compound, space group, method, result, experiment
Ga3Ti4, "P6/mmm, no. 191", r2SCAN, single-crystal elastic constant C11 278 GPa; single-crystal elastic constant C12 53.1 GPa; single-crystal elastic constant C13 66.1 GPa; single-crystal elastic constant C33 244 GPa; single-crystal elastic constant C44 104 GPa, -
Pd4Hf3Sc, "Pm, no. 6", r2SCAN, single-crystal elastic constant C11 194 GPa; single-crystal elastic constant C12 139 GPa; single-crystal elastic constant C13 138 GPa; single-crystal elastic constant C22 206 GPa; single-crystal elastic constant C23 109 GPa; single-crystal elastic constant C33 154 GPa, -
ScLiCs2I6, "P-3m1, no. 164", r2SCAN+rVV10, single-crystal elastic constant C11 30.2 GPa; single-crystal elastic constant C12 9.8 GPa; single-crystal elastic constant C13 4.4 GPa; single-crystal elastic constant C33 31.1 GPa; single-crystal elastic constant C44 1.6 GPa; single-crystal elastic constant C14 0.4 GPa, -
paratellurite (TeO2), -, r2SCAN, single-crystal elastic constant C11 52.1 GPa; single-crystal elastic constant C12 46.4 GPa; single-crystal elastic constant C13 18.4 GPa; single-crystal elastic constant C33 89.7 GPa; single-crystal elastic constant C44 26.6 GPa; single-crystal elastic constant C66 60.7 GPa, "C11 = 56 GPa (paratellurite, single crystal), C12 = 51.6 GPa, C13 = 22 GPa (tetragonal, single crystal), C33 = 105.8 GPa (single crystal), C44 = 26.5 GPa (single crystal), C66 = 65.9 GPa (single crystal)"
C2H13NO12Se2U, "P-1, no. 2", r2SCAN+rVV10, single-crystal elastic constant C11 49.1 GPa; single-crystal elastic constant C12 15.2 GPa; single-crystal elastic constant C13 18.9 GPa; single-crystal elastic constant C22 36.1 GPa; single-crystal elastic constant C23 10.9 GPa; single-crystal elastic constant C33 78.1 GPa, -
LaMnF7, P21/c, r2SCAN+U, single-crystal elastic constant C11 98.8 GPa; single-crystal elastic constant C12 27.6 GPa; single-crystal elastic constant C13 44.3 GPa; single-crystal elastic constant C22 43.0 GPa; single-crystal elastic constant C23 30.7 GPa; single-crystal elastic constant C33 80.0 GPa, -
GaCr3N2, Cmcm, r2SCAN, single-crystal elastic constant C44 147 GPa; single-crystal elastic constant C55 132 GPa; single-crystal elastic constant C66 123 GPa, -
Rb2O2H2SeCl4, "Cmc21, no. 36", r2SCAN, single-crystal elastic constant C44 10.5 GPa; single-crystal elastic constant C55 6.9 GPa; single-crystal elastic constant C66 11.0 GPa, -
C14H10Cl4, "P21, no. 4", r2SCAN+rVV10, single-crystal elastic constant C46 1.1 GPa, -
IrNi3Zr4, "Pmm2, no. 25", r2SCAN, single-crystal elastic constant C44 75.6 GPa; single-crystal elastic constant C55 10.9 GPa; single-crystal elastic constant C66 75.8 GPa, -
WFeLaCaO6, "P1, no. 1", r2SCAN+U, single-crystal elastic constant C45 3.4 GPa; single-crystal elastic constant C46 1.5 GPa; single-crystal elastic constant C56 1.6 GPa, -
WNiMg2O6, "P21/c, no. 14", r2SCAN+U, single-crystal elastic constant C46 -1.3 GPa, -
vacancy-ordered double perovskite Rb2ZrCl6, Fm-3m, r2SCAN+rVV10, single-crystal elastic constant C11 26.9 GPa; single-crystal elastic constant C12 13.6 GPa; single-crystal elastic constant C44 12.2 GPa, -
Mn7CdO12, "Im-3, no. 204", r2SCAN+U, single-crystal elastic constant C11 288 GPa; single-crystal elastic constant C12 161 GPa; single-crystal elastic constant C44 83.2 GPa, -
Au2AgBa3, "Cmmm, no. 65", r2SCAN, single-crystal elastic constant C11 50.1 GPa; single-crystal elastic constant C12 25.4 GPa; single-crystal elastic constant C13 22.2 GPa; single-crystal elastic constant C22 51.4 GPa; single-crystal elastic constant C23 22.6 GPa; single-crystal elastic constant C33 54.5 GPa, -
Sn3PbTe4, "Cmmm, no. 65", r2SCAN+rVV10, single-crystal elastic constant C44 17.7 GPa; single-crystal elastic constant C55 65.0 GPa; single-crystal elastic constant C66 17.4 GPa, -